Crystal	Space group	System	observed	Functional	Remark	Theoretical smallest direct gap [eV]
BaFBr	P4/nmm, #129	keeping the BaFCl lattice	unstrained BaFBr (P4/nmm): optical gap = 7.6 eV (excitation spectrum threshold)	HSE06@PBE	-	5.904
MgZnPI	P3m1, #156	at 8 GPa	-	GW (G₀W₀@PBE)	-	2.200
Bi$_{2}$O$_{2}$Se	I4/mmm, #139	+3.6% biaxial strain parallel to (110)	-	GW (G₀W₀@PBE)	-	1.673
GaS	-	two-dimensional crystal	-	PW91	-	2.429
ScAlO$_{3}$	R3c, #161	keeping the InAlO$_{3}$ lattice	-	RPBE	-	4.751
LuIn$_{2}$AlO$_{6}$	R3, #146	-	-	DFT (PBEsol)	doubtful	2.570
ordered Ge$_{0.5}$Sn$_{0.5}$O	Imma, #74	-	-	SCAN	-	2.329
Cs$_{3}$Bi	Fm-3m, #225	keeping the Cs$_{3}$Sb lattice	-	r2SCAN meta-GGA	-	1.391
BaS	P6$_{3}$/mmc, #194	-	BaS (NaCl type, Fm-3m): smallest direct gap = 3.94 eV (single crystal, 2 K, direct gap at X point)	GW (G₀W₀@PBEsol)	-	3.704
ordered Sc$_{0.5}$Al$_{0.5}$N	P3m1, #156	-	-	HSE06 hybrid DFT	-	4.447
CsRbCd$_{2}$F$_{6}$	Fm-3m, #225	[111] axis strained by +2%, remaining dimensions unchanged	-	mBJ	-	6.267
Ga$_{2}$AlSbAs$_{2}$	Cm, #8	+1% biaxial strain parallel to (001)	-	HSE06@PBE	-	1.194
ZnSO4	F-43m	at 3 GPa	-	HSE06@PBE	-	6.560
KAuCl2	Amm2, #38	-	-	r2SCAN meta-GGA	-	1.165
rutile SnO$_{2}$	-	biaxially strained by +3% in the (001) plane, cell otherwise fixed	SnO2 (P42/mnm): band gap = 3.7 eV (n-type)	DFT-LDA	-	0.605
CuPt-ordered Ga$_{0.5}$Al$_{0.5}$As	-	-1.5% axial strain in the [0001] direction	-	DFT (PBE)	-	0.883